Calculated properties

r2SCAN meta-GGA run on Hf3N4 (P21/m) finished: volume per atom = 14 Å^3/atom [experimental value: Hf3N4 (I-43d): volume 10.75 Å³/atom (diffraction)]
DD-r2SCANH with spin-orbit coupling run on Ba2(SO4)2·H2O (#144) finished: computed bandgap = 9.8 eV
r2SCAN meta-GGA run on SnPtPr (#189) finished: ρ_calc = 10.78 g/cc, decomposition energy ΔEd (compound minus competing phases) = -102 meV/atom, electronic density of states at the Fermi level N(EF) = 0.29 per eV per atom
HSE06 hybrid DFT run on tellurium trioxide (#227) finished: formation enthalpy = -0.8 eV/atom [experimental value: TeO3 (R-3c): formation enthalpy -348 kJ/mol, or -0.902 eV/atom (298 K)]
r2SCAN meta-GGA run on Mo2TiInO6 (#38) finished: shear modulus = 39 GPa, Young modulus = 98 GPa
r2SCAN+rVV10 run on (0001)-oriented Sn2HgCa3As2Se2 surface (#164) finished: surface energy γ = 0.2 J/m2
HSE06 hybrid DFT run on Cd4Se3S (#121) finished: computed bandgap = 1.6 eV
RPBE run on (10-110)-oriented Cr4LiN5 surface (#166) finished: H adsorption energy (RPBE) = -0.37 eV, Cl adsorption energy (RPBE) = -0.78 eV, ΔE_H* − ΔE_Cl* (RPBE) = 0.42 eV
HSE06 hybrid DFT run on CuY2NaO4 (#164) finished: net spin moment = 0.0 μB/atom
r2SCAN+rVV10 run on Sn2InCd4Li8SbTe16 (#115) finished: bulk modulus K = 28 GPa
r2SCAN+rVV10 run on SrCa2Cd2S5 (R3m), (10-17) surface finished: surface energy γ = 0.7 J/m2
HSE06 hybrid DFT run on Na4O3H2 (#139) finished: computed bandgap = 3.5 eV